## PoTeSe4 (P2/m)
LDA (VWN) results
remark: doubtful: the gap is so narrow that the bands may be crossed or inverted
calculated smallest direct gap: 0.105 eV

## SnIrZrLi (#216)
PET-OMAD-S (machine-learned potential) results
bulk modulus: 139 GPa

## PtIr2Cu3 (P-6m2), +2.25% biaxial strain in the (0001) plane
r²SCAN-L results
remark: doubtful
energy relative to the unstrained cell: 16.42 meV/atom

## TiCdTeO₆ (#149)
PET-OMAD-S+D3(BJ) (machine-learned potential) results
lowest optical phonon at the zone centre (negative if imaginary): 86.73 cm⁻¹

## K3Br2Cl (Cmcm)
DFT (r2SCAN) results
density: 2.509 g/cm³
mean distance to the nearest neighbour: 3.226 Å
lattice constant a: 13.50 Å
lattice constant b: 7.776 Å
lattice constant c: 7.885 Å
mean distance from the K site to its 6 nearest neighbours: 3.260 Å

## Co₂N (#58), ε_biax = +2.4% in the (001) plane
DFT (PBEsol) results
density of states within about 0.2 eV of the Fermi level: 0.884 states/eV per atom
energy relative to the unstrained cell: 12.00 meV/atom
mean in-plane stress, positive in tension: 8.702 GPa

## Al₂Pt₂LaB (#123)
vdW-DF results
density of states within about 0.2 eV of the Fermi level: 0.623 states/eV per atom

## AlLiCl₄ (#82)
hybrid DFT (HSE06) results
formation energy: -1.79 eV/atom

## LaCuIn (P63/mmc)
vdW-DF-C09 results
density of states within about 0.2 eV of the Fermi level: 0.803 states/eV per atom

## CuLaBaO₄ (#107), +3% biaxial (001) strain at constant perpendicular cell length
hybrid DFT (HSE06) results
remark: doubtful: it relaxed to a cell whose proportions differ from the given one's by over 8%
density of states within about 0.2 eV of the Fermi level: 0.291 states/eV per atom
energy relative to the unstrained cell: 20.43 meV/atom
mean in-plane stress, positive in tension: 7.083 GPa

## 2H-SnS2 (P-3m1)
r²SCAN+D3(BJ) results
lattice constant a: 3.658 Å
lattice constant c: 5.945 Å
density: 4.407 g/cm³
mean distance to the nearest neighbour: 2.569 Å
shortest distance from S to its first shell of neighbours: 2.569 Å
longest distance from S to its first shell of neighbours: 2.569 Å
measured: a = 3.651, c = 5.904 Å (hexagonal, single crystal, halogen-free vapor transport, slightly sulfur deficient, X-ray diffraction), density = 4.5 g/cm³ (berndtite, synthetic)

## Cu₂Y₂Zn₂As₃P (#8), ε_biax = -1% in the (001) plane
DFT (r2SCAN) results
volume: 18.8 Å³/atom

## SiBr₃ (#148), pressurized to 1 GPa
HSE06+D3 results
volume: 32.1 Å³/atom
measured: SiBr3 (C2/m) at ambient pressure: volume = 33.76 Å³/atom (173 K, diffraction)

## AlNiTi₄ (#97)
MACE-MPA-0 (machine-learned potential) results
elastic constant C11: 131.9 GPa
elastic constant C12: 138.7 GPa
elastic constant C13: 108.0 GPa
elastic constant C33: 187.2 GPa
elastic constant C44: 3.93 GPa

## Sc2N (P63mc)
mBEEF results
density of states within about 0.2 eV of the Fermi level: 0.690 states/eV per atom

## CsHSe₃ (#4)
hybrid DFT (HSE06) results
electron effective mass: 0.91 m_e